DFT results

CoAl<sub>5</sub> [#164], lead substituting for aluminum (site 2 of 3), substituted fraction x = 1/20 / PBEsol / energy of substitution: 2.05 eV
Pd<sub>2</sub>Cd<sub>5</sub>In [#156] / PET-OMat-S (machine-learned potential) / compression modulus: 74 GPa
Nb<sub>4</sub>AuSiC<sub>2</sub> [#187], (11-20) slab, 4.8 Å thin film / r2SCAN / DOS within ~0.2 eV of E<sub>F</sub>: 0.395 states/eV per atom
platinum monoboride (PtB) [#164] / PBEsol / V/N: 11.4 Å³ per atom; vs measured: PtB (P63/mmc): volume 9.91 Å³/atom (diffraction)
CdZn3O4 [Pm] / HSE06 / theoretical largest E<sub>g</sub> near the Fermi energy: 1.907 eV / theoretical electronic gap between occupied and empty levels: 1.907 eV; vs measured: CdZn3O4 (alloy, P63mc): band gap 2.46 eV (film, near-band-edge luminescence)
Pt<sub>2</sub>Ge [#139], neutral interstitial oxygen, supercell size: 24 atoms / PBEsol / DOS within ~0.4 eV of E<sub>F</sub>: 0.280 states/eV per atom
W<sub>3</sub>Rh<sub>5</sub> [#38], neutral rhodium antisite on the tungsten site (site 3 of 3), Rh-rich limit, 32-atom supercell / r2SCAN / defect formation energy: -0.57 eV
Ca<sub>2</sub>Pt<sub>2</sub>Ge [#43], neutral platinum-site vacancy, supercell size: 30 atoms / PBEsol / DOS within ~0.4 eV of E<sub>F</sub>: 0.411 states/eV per atom
Nb3Cr [Fm-3m], (110) surface, 11.2 Å film / HSE06 / theoretical VBM–CBM gap: 0.00 eV
Rh<sub>3</sub>Ga<sub>2</sub>S<sub>2</sub> [#166] / HSE06 / Debye temperature derived from elastic moduli: 377.8 K
MgLa2Zn3Al4 [C222], Hg substituting for Al (site 1 of 3), 1 in 12 / HSE06 / DOS within ~0.4 eV of E<sub>F</sub>: 0.286 states/eV per atom
Mn2Fe3Pt2Ni3 [P4mm] / HSE06 (remark: not the ground state; doubtful: it includes the strain energy of another functional's geometry) / formation energy per atom: -0.38 eV/atom